First-principles data

formula, space group, case, method, remark, result, experiment
aqueous cleavage of the Hf-N bond of Hf(NH2)3-NHHf(NH2)3 (a cluster model of a nitrogen-rich nitride of Hf) by water, -, "3 extra explicit H2O, pure water, hydrolysis reaction", LC-ωPBE-D3(BJ)/SMD//B3LYP-D4, "this method missed its lab check; the change with temperature is unreliable; the metal has fewer neighbors than in many solids, so may react far more easily than its film; the metal may hold too few waters; ωB97M-V's barriers on metals are below measured ones; forms with a further bridge, which can be much lower, were left out", log10 of the Eyring rate constant per bond (s⁻¹) in pure water at 80 °C 4.3; log10 of the Eyring rate constant per bond (s⁻¹) in pure water at 160 °C 5.8, -
bare Cu(111) compared with AlN(0001) terminated on its top Al atoms by NH2 (three sites in four) and NH3 (one site in four), -, "initial uptake of HfCl4 after the inhibitor pyridine (100 Pa; a layer with a one-molecule gap in each cell wherever it stays), precursor pressure of 10 Pa", transition-state theory on rev-vdW-DF2//r2SCAN+rVV10 (no better than guessing on published processes), "this method missed its lab check on sticking probabilities; first steps on ideal surfaces, not a film's selectivity; the limits are for a further step that takes 1 s or no time; this approach missed its lab check on selectivity; uptake on Cu(111) is rough", lower limit of log10 of the uptake-rate ratio Cu(111)/AlN at 150 °C -8.0; lower limit of log10 of the uptake-rate ratio Cu(111)/AlN at 250 °C -8.6; lower limit of log10 of the uptake-rate ratio Cu(111)/AlN at 350 °C -8.9; upper limit of log10 of the uptake rate on Cu(111) over that on AlN at 150 °C 0.8; upper limit of log10 of the uptake rate on Cu(111) over that on AlN at 250 °C 1.6; upper limit of log10 of the uptake rate on Cu(111) over that on AlN at 350 °C 2.1, -
clean TiN(100) surface, -, "reaction [C6H6N]* + MoO2Br2 → Br* + [C6H6N]MoO2Br at a full inhibitor layer of aniline (bound by aniline → C6H6N* + ½ H2; 4.5 per nm²), in-plane cell area 1.78 nm²", rev-vdW-DF2//r2SCAN+rVV10, not checked against measurements; other bonds change too, reaction energy from the separated reactants to the separated products 0.81 eV, -
"RhAl(110) (Al/Rh termination) with an N,N'-dimethylacetamidinate adlayer", -, "1.01 nm² cell, Me-amd: N,N'-dimethylacetamidinate", rev-vdW-DF2, -, work function Φ at 4.0 nm⁻² 2.04 eV; mean Bader charge per adsorbate at 4.0 per nm² -0.88 e, -
5-layer MoS2 with AbA BcB AbA CaC AcA stacking, -, "site letters run upward through the stack, cations lowercase and anions uppercase", rev-vdW-DF2 with spin-orbit coupling, not checked against measurements, VBM at Γ relative to the vacuum level above -5.448 eV; wavefunction weight on layer 1 from the bottom at the valence band edge Ev 11 %; wavefunction weight on layer 2 from the bottom at the valence band edge Ev 44 %; wavefunction weight on layer 3 from the bottom at the valence band edge Ev 34 %; wavefunction weight on layer 4 from the bottom at the valence band edge Ev 10 %; wavefunction weight on layer 5 from the bottom at the valence band edge Ev 1 %, -
"a single Rh adatom at a B step (with a triangular microfacet), with Ru in every second site of its edge, of Rh(111)", -, -, transition-state theory on r2SCAN+rVV10 with PBEsol's prefactor, "this method missed its lab check on barriers; the slab's magnetism may be an artefact; the added element's arrangement is assumed; only a scale, as the barrier is under 3 kT", Γ_hop per path on the terrace at 400 °C 1.2e+11 s⁻¹, -
MgO, Fm-3m, "Zr on Mg's site, charge +2, no free-carrier scattering, 1e20 defects/cm³", HSE06 (partly with r2SCAN force constants) + T-matrix and Boltzmann transport, the same calculation in r2SCAN missed its lab check on dopants that give free carriers; the defect's scattering is probably a little low, lattice thermal conductivity at 300 K with a boundary scattering length of 20 nm 15.8 W/(m·K); lattice thermal conductivity at 300 K with a boundary scattering length of 100 nm 23.9 W/(m·K); lattice thermal conductivity at 300 K with a boundary scattering length of 1000 nm 31.9 W/(m·K), -
gaseous W(CO)5(OH2), -, name: aquapentacarbonyltungsten, r2SCAN-D4//ωB97X-D3(BJ), not checked against measurements, vertical ionization potential 7.93 eV; AIE 7.78 eV; vertical electron affinity EA_v 1.16 eV; adiabatic electron affinity (optimised anion fragmented but still loosely held together) 1.71 eV; VDE of the anion (dissociated into weakly bound fragments) 2.76 eV, -
Si, -, "substitutional Rh (Rh_Si), defects of charge +1, ignoring scattering from mobile carriers", HSE06 (partly with r2SCAN force constants) + T-matrix and Boltzmann transport, "the same calculation in r2SCAN missed its lab check on dopants that give free carriers; from a small supercell, whose images affect the defect strongly", "threshold defect concentration (10% decrease in lattice thermal conductivity κ_lat, 300 K) 3.6e+18 cm⁻³; threshold defect concentration (50% decrease in lattice thermal conductivity κ_lat, 300 K) 7.8e+19 cm⁻³", -
rock salt ZnO with Cd on 8.33% of the cation sites, -, "stress-free, one quasi-random Zn44Cd4O48 cell", r2SCAN+rVV10, -, unit-cell volume per cation site 19.81 Å^3, -
arsenic-doped germanium (Fd-3m) with a substitutional dopant concentration of 3.4×10²⁰ cm⁻³ (0.781 at.%), -, "periodic dopants in charge state q = 0, undoped lattice parameters from r2SCAN, w/o SOC, CB edge taken as Ec(L)", r²SCAN, not checked against measurements, "doping-induced valence band edge shift (aligned at the host cores) -0.030 eV; spectral weight retained by the valence band edge 99 %; As character of the VBM 0.6 %; change in CBM energy due to doping, with the host atom cores as reference -0.053 eV; CBM spectral weight 96 %; arsenic character of the conduction band edge 1.2 %", -
vapor-phase conversion of Ni(CH2CHCH2)2 and BH3 into NiH(CH2CHCH2) and BH2CH2CHCH2 by exchange of ligands, -, -, CCSD(T)//ωB97X-D3(BJ), not checked against measurements; a large T1 diagnostic, enthalpy of reaction at 298 K 141.9 kJ mol⁻¹, -
a-Si3N4 surface bearing 4.3 NH2 groups and 4.3 NH groups per nm², -, "full inhibitor layer of benzotriazole (bound by benzotriazole + NH2* → C6H4N3* + NH3), in-plane cell area 1.16 nm², areal density of 3.4 molecules/nm²", HSE06-D3(BJ)//r2SCAN+rVV10, r2SCAN+rVV10 missed its lab check on layers' densities and losses; one patch of a glass that a learned potential made; the slab has a lower form, "reaction energy per molecule, averaged over the layer -0.34 eV; reaction energy of putting back the most weakly held molecule -0.10 eV", -
α-Al2O3, "R-3c, rhombohedral", "Se substituting for O (Se_O), spin state with total moment 0 μB for defect charge +4 and 1 μB for defect charge +3", r²SCAN, it has rearranged away from the named sites; one charge is never the lowest (negative U); an unsure charge correction; such values missed their lab check, "Franck–Condon energy EFC in final charge state +4, from the ground-state geometry of initial charge state +3 1.99 eV; Huang–Rhys factor on the q = +4 potential energy surface, starting from the q = +3 structure 43; effective vibrational energy ħΩ of the charge +4 state along the +4/+3 configuration coordinate 40 meV; Franck–Condon energy EFC in final charge state +3, from the ground-state geometry of initial charge state +4 1.98 eV; Huang–Rhys factor on the q = +3 potential energy surface, starting from the q = +4 structure 49; effective vibrational energy ħΩ of the charge +3 state along the +4/+3 configuration coordinate 35 meV", -
gas-phase dissociation TeEtCl → TeEt + Cl, -, -, B2GP-PLYP-D3(BJ)//ωB97X-D3(BJ), not checked against measurements, bond cleavage energy at 0 K 2.61 eV, -
Ni2Si, "Pnma, orthorhombic", "(101) surface, outer planes as cut: Ni/Ni/Si/Ni at depths of 0.0/0.1/0.3/0.6 Å, axes: 5.0 × 3.7 × 7.0 Å", rev-vdW-DF2, not checked against measurements, electron work function 4.89 eV, Ni2Si (Pnma): work function 4.94 eV
a-InGaZnO4 model prepared by cooling at 270 K/ps, -, "O atom (bonded to 2 In and 1 Ga at 1.85 to 2.14 Å) (the lower in coupling of 2 such), defect-free, melt-quenched sample 5", r2SCAN with semicore states, such values missed their lab check; a learned potential made the glass, ¹⁷O quadrupole coupling constant (C_Q) 4.25 MHz, -
gas-phase reaction AsMe2(NMe2) → AsMe2 + NMe2, -, -, r2SCAN-D4//PBE0-D3(BJ), not checked against measurements, bond dissociation enthalpy (BDE) at 298 K 213.2 kJ mol⁻¹, -
non-crystalline In–Ga–Zn oxide with [In]:[Ga]:[Zn] = 1:1:4, -, "O atom (bonded to 1 In and 3 Zn; 3.46 Å from the defect) at an O vacancy (charge 0; the missing O was bonded to 1 Ga and 2 Zn; nearest metals Zn at 1.5 Å, Ga at 1.6 Å, Zn at 1.8 Å, Zn at 3.4 Å and In at 3.6 Å)", r²SCAN, not checked against measurements; a learned potential made the glass; with the core hole its sign may differ, initial-state chemical shift of the O 1s binding energy from its mean in the defect-free film -0.26 eV; initial-state O 1s core-level binding energy shift relative to the same atom in the defect-free structure 0.03 eV, -
gas-phase dissociative electron attachment e⁻ + ScH(OMe)2 → Sc(OMe)2⁻ + H, -, -, B2GP-PLYP-D3(BJ)//ωB97X-D3(BJ), not checked against measurements, thermochemical threshold Eth(0 K) 2.36 eV, -
amorphous In-Ga-Zn oxide (In:Ga:Zn = 1:1:2), -, "O atom (bonded to 1 Ga and 3 Zn; 2.56 Å from the defect) at interstitial H (charge -1; as a hydroxyl; nearest metals Ga at 2.3 Å, Zn at 2.4 Å, Zn at 2.5 Å, Zn at 2.5 Å and In at 3.1 Å)", r²SCAN, "such values missed their lab check; a learned potential made the glass; it may ionize in a larger cell; metals trap two of the electrons, and in HSE06 such forms are almost never as stable as charge +1", ¹⁷O quadrupole coupling constant (C_Q) -1.20 MHz; quadrupolar asymmetry parameter ηQ 0.26, -
"TiO2:Al,F (rutile, 1 Al_Ti + 1 F_O in 8 f.u.)", -, "pseudomorphic (110) film on SnO2, lowest-energy arrangement identified, space group P1, parent rutile axes, a ≤ b", PBEsol on r2SCAN+rVV10 geometries, this method missed its lab check, optical dielectric constant ε_opt (E ∥ a) 6.00; b-axis optical permittivity 5.88; optical dielectric constant along the c axis 6.10, -
pristine Ru(0001), -, "reaction [C4H7O]* + Hf(OtBu)4 → OtBu* + [C4H7O]Hf(OtBu)3* (Hf(OtBu)4 = tetrakis(tert-butoxo)hafnium) at a full inhibitor layer of butanal (bound by butanal → C4H7O* + ½ H2; 3.8 per nm²), 1.57 nm² supercell, gas pressure 10 Pa", transition-state theory on rev-vdW-DF2//r2SCAN+rVV10, "not checked against measurements; from a constrained structure, not a true saddle; with estimated vibrations", decadic logarithm of the rate coefficient in s⁻¹ for reaction out of the adsorbed state at 250 °C -25.0, -
"SiBCN (amorphous, 8 at% H, model formula Si28B24N54C8H10)", -, "reaction Si-N + H2O → Si-OH + H-N of one molecule with one Si-N bond, averaged over 3 representative bonds", r2SCAN on r2SCAN+rVV10 geometries, the same calculation in r2SCAN+rVV10 missed its lab check on reaction energies; the glass is a bond-switching model; this glass's gap and easiest reactions may be those of defects; many such bonds gave no path; at some sites the attacked bond doesn't fully break, "reaction energy ΔE referenced to the isolated molecule and the bare glass, negative if favorable 1.03 eV", -
amorphous indium zinc oxide with an atomic In:Zn ratio of 1:3, -, "O atom (bonded to 4 Zn at 1.91 to 2.00 Å), defect-free, melt-quenched sample 1", LAK on r2SCAN geometries, such values missed their lab check; a learned potential made the glass, ¹⁷O quadrupole coupling constant (C_Q) 1.88 MHz, -
the reaction CH3C(C)C(C)CH3* → 2 CH3CC* on Ru/Si-terminated CsCl-type RuSi(110), -, -, harmonic transition-state theory on optB88-vdW//rev-vdW-DF2, the same calculation in rev-vdW-DF2 missed its lab check on barriers, "log10(kf/s⁻¹) at 200 °C -4.4; log10(kf/s⁻¹) at 300 °C -1.1; log10(kf/s⁻¹) at 400 °C 1.2; log10 of the reverse rate constant in s⁻¹ at 300 °C, per site at unit coverages 4.8", -
vaporization of solid BeCl2 according to 2 BeCl2(s) → Be2Cl4(g), -, "chain structure, space group Ibam, 2 formula units per primitive cell", r2SCAN-D4//rev-vdW-DF2, the same calculation in rev-vdW-DF2 missed its lab check on differences between like compounds, static sublimation energy without vibrational contributions 152.2 kJ mol⁻¹; sublimation enthalpy ΔH_sub at 298 K 148.3 kJ mol⁻¹, -
HCN_ads → CN_ads + H_ads on aluminum-terminated Al3Ta(110), -, -, RPBE//rev-vdW-DF2, -, "ETS − EIS, with the adsorbed reactant as initial state 1.07 eV; apparent activation energy relative to the gas-phase reactant 0.49 eV", -
SiO2 on (111)-oriented Si, -, Si atom (bonded to 4 O at 1.58 to 1.65 Å; 3.1 Å from the defect's centre; 4.7 Å into the amorphous SiO2 from the interface) at interstitial H (charge +1; 5.1 Å into the amorphous SiO2 from the interface) in a stack, HSE06 ΔSCF, atoms' shifts narrowly missed their lab check; one small model of the interface; the frozen core made Si's shifts 12% too large in test molecules, Si 2p chemical shift relative to the same atom in the absence of the defect 0.77 eV, -
reaction Al(Me-amd)Cl* → AlCl* + Me-amd* on Al-terminated RuAl(100), -, "Me-amd: N,N'-dimethylacetamidinate", rev-vdW-DF2, this method puts whole depositions too far uphill, ΔE_rxn (species adsorbed separately) 0.17 eV, -
4H-Ag, "P63/mmc, hexagonal", -, RPBE, -, unit cell dimension a 2.9763 angstrom; c-axis lattice parameter 9.7494 angstrom, "a = 2.886, c = 10 Å (diffraction)"
CH3NH2_ads → CH2NH2_ads + H_ads on silicon-terminated tetragonal WSi2(112), -, -, rev-vdW-DF2, -, "d(C–H) at the transition state for the bond being cleaved 2.38 angstrom; magnitude of the TS imaginary frequency with the slab atoms held fixed 58 cm⁻¹; net Bader charge of the adsorbate at the transition state -0.14 e; ZPE correction to Ea,fwd -0.20 eV", -